Simulation summary

[r2SCAN] Ta3Al5 (space group P4/mmm), Si substituting for Al (next to 8 Al and 4 Ta), 5% Si-doped: unit cell dimension a = 3.944 angstrom, cell parameter along the c axis = 8.270 angstrom, average distance from the dopant site to its 12 nearest neighbors = 2.801 angstrom, change in average atomic volume = -0.312 %
[PBE] Mg2SnZnO4 (space group I4mm), (110) facet, 8.7 Å slab: E_vac − E_VBM = 4.68 eV
[PBEsol] NbRu3Al2 (space group Cmmm), neutral B interstitial, 24-atom host supercell, chemical potentials taken from the elemental phases: energy of formation = 1.36 eV
[LDA] GaP (space group R-3m): formation energy = -0.29 eV per atom [measured: GaP (cubic, F-43m): formation enthalpy = -102 kJ/mol, or -0.529 eV/atom]
[SevenNet-0 (machine-learned potential)] eta-AuSn4 (space group Ccce): formation energy = -0.10 eV per atom [measured: AuSn4 (phase not stated): formation enthalpy = -9.25 kcal/mol (298.15 K)]
[SevenNet-0 (machine-learned potential)] InScZnO4 (space group R3m): bulk modulus K = 146 GPa
[HSEsol] In2AsSb (space group Pmn21), (100) surface, 9.1 Å film: calculated electronic band gap = 1.27 eV [measured: InAs0.50Sb0.50 (alloy, zinc blende, F-43m): band gap = 0.11 eV (film, 5 K, magneto-infrared transmission)]
[MACE-MPA-0+D3(BJ) (machine-learned potential)] chalcopyrite magnesium silicon nitride (space group I-42d): mean atomic volume = 10.5 Å3/atom
[MACE-MPA-0 (machine-learned potential)] MgPbO2 (space group P4mm) (remark: doubtful: it includes the strain energy of another functional's geometry): formation energy = -1.80 eV per atom
[PBE] IrSbS (space group Pmn21): mean atomic volume = 19.9 Å3/atom [measured: IrSbS (Pca21): volume = 18.23 Å³/atom (diffraction)]
[PBEsol] dinickel boride (space group I4/mcm): formation energy = -0.34 eV per atom [measured: formation enthalpy = -63.8 kJ/mol (tetragonal, 298 K)]
[PET-MAD-S 1.6 (machine-learned potential)] LiBi (space group P4/mmm), (110) facet, 11.8 Å slab: surface energy γ = 0.36 J/m2